Computed values

Within B3LYP, Hg$_{2}$Cd$_{4}$S$_{3}$Se$_{3}$ (space group P3m1) (biaxial ε$_{∥}$ = +1.6%, (0001) plane) is found to have a calculated smallest direct gap of 1.202 eV. Within r²SCAN, KAg$_{2}$PSe$_{4}$ (space group I222) is found to have a calculated smallest direct gap of 0.702 eV. stannite-type Cu$_{2}$ZnSiTe$_{4}$ was studied in M06-HF, where its calculated smallest direct gap equals 6.038 eV. As measured, it has a band gap of 1.47 eV (stannite, 300 K, direct). Within PBEsol0, magnesium scandium selenide (space group I$\bar{4}$) is found to have a calculated smallest direct gap of 4.027 eV. Experimentally, MgSc2Se4 (Fd-3m) has a band gap of 2.3 eV (powder, optical absorption). NaCaAs (sodium calcium arsenide) (space group F$\bar{4}$3m) was studied in HSE, where its calculated smallest direct gap equals 2.373 eV and its median energy of the optical transitions equals 4.866 eV. Zn4P2BrCl (space group I-4) was studied in HSE12s, where its calculated smallest direct gap equals 3.049 eV. Mg$_{4}$CdHgTe$_{6}$ (magnesium cadmium mercury telluride) (space group P1) was studied in HSE, where its calculated smallest direct gap equals 2.269 eV and its hole mass (harmonic mean over directions) equals 0.352 m_e. SrZrSeO6 (space group P312) (on the lattice of SrZrTeO6) was studied in r²SCAN, where its calculated smallest direct gap equals 2.319 eV.